BaCu4As3 (space group P4/mmm); r2SCAN, with independent particles; film extinction coefficient at 365 nm: 1.39; 365 nm refractive index (RI) of the film: 2.90
CuGa5Te8 (space group P-42m, no. 111); HISS; calculated HISS band gap: 1.24 eV; calculated excess of the smallest direct bandgap over the fundamental bandgap at the HISS level: 0.04 eV
chalcopyrite silver gallium telluride; HSEsol; atomic volume: 29.7 Å^3/atom [lab value: volume 29.51 Å³/atom (diffraction)]
Al4SiO8 (space group C2/m, no. 12); r²SCAN; ΔE_f: -3.20 eV/atom
Zn4BeS5 (space group I-4m2); r²SCAN; ΔE_f: -1.01 eV/atom
TiNb3N4 (space group Pm-3m, no. 221); r²SCAN; magnetization M: 0.00 μB/atom
LaFeSi2 (space group Cmcm, no. 63); r²SCAN; calculated density: 5.60 g/cm3; signed distance to the hull of all other phases (positive above): 3 meV atom⁻¹; energy of cohesion: 5.06 eV/atom; Fermi-level density of states: 0.39 per eV per atom
chromium sulfide chloride (space group Pmmn, no. 59); r2SCAN+rVV10; ΔE_f: -1.30 eV/atom
In4SnSe4 (space group Pa-3, no. 205); r2SCAN, of the electrons alone, at long wavelengths; double refraction: 0.000; refr. index: 2.989
monoclinic Cu2SiS3; Boltzmann equation in the hybrid HSE06; κ_C/(κ_P + κ_C) at 300 K (phonon BTE, HSE06): 6.26 %; lattice thermal conductivity anisotropy ratio κ_max/κ_min at 300 K (BTE, HSE06): 1.34; LTC in the most thermally resistive direction at 300 K from the phonon Boltzmann equation at the HSE06 level: 2.47 W/m·K; avg. phonon linewidth/frequency (300 K, BTE, HSE06): 4.79 %; directionally averaged HSE06 κ_L at 300 K: 2.77 W/m·K [lab value: thermal conductivity 1.2 W/(m K) (low-temperature allotrope, polycrystal, 298 K)]
ZnS (space group P6222); r2SCAN's bands fitted to HSE06's (with spin-orbit coupling); bandgap of the input band structure (HSE06 with SOC): 2.89 eV
Hf2CuGe4 (131) (space group Cmcm, no. 63); r2SCAN+rVV10; workfunction: 4.44 eV
Ca3Ti2O7 (space group Cmc21, no. 36); DD-RSH-CAM; calculated DD-RSH-CAM minimum direct gap minus fundamental gap: 0.06 eV
Ti4CoBi2 (space group I4/mcm, no. 140); r²SCAN; modulus of rigidity: 55 GPa; E: 136 GPa
Y4NiAg (space group F-43m, no. 216); r²SCAN; current spin polarization P (majority minus minority): 0.00 %; smallest principal plasma frequency: 1.00 eV; plasma frequency maximized over polarization directions: 1.00 eV; resistivity–MFP product: 57.4 10⁻¹⁶ Ω m²; best-axis resistivity scaling figure of merit ρ_0 × λ: 57.4 10⁻¹⁶ Ω m²; worst-axis ρλ product: 57.4 10⁻¹⁶ Ω m²
Hf3ZrO (space group C2/m, no. 12); r²SCAN; B_0: 140 GPa